ReMnRh6 (P4/mmm, tetragonal) by r2SCAN+DMFT at 600 K with a fixed double counting -> magnetic-ion share of the DMFT DOS at the gap edge where that share is smaller (0 if gapless or if a wide band sets the gap) 0.00 %, mean persistent Mn moment (DMFT) 3.68 μB
M'-type YTaO4 by hybrid DFT (HSE06) -> theoretical direct band gap 6.12 eV; vs measured: YTaO4 (C2/c): optical gap = 5.0 eV (single crystal, absorption edge from Tauc plots of polarized transmittance)
L10 CuAu (P4/mmm, tetragonal) by DFT (r2SCAN) -> net magnetization 0.00 μB/atom
YVO3 (Pnma, orthorhombic) by r2SCAN+U -> ρ_calc 5.53 g/cm3, energy relative to competing phases -48 meV/atom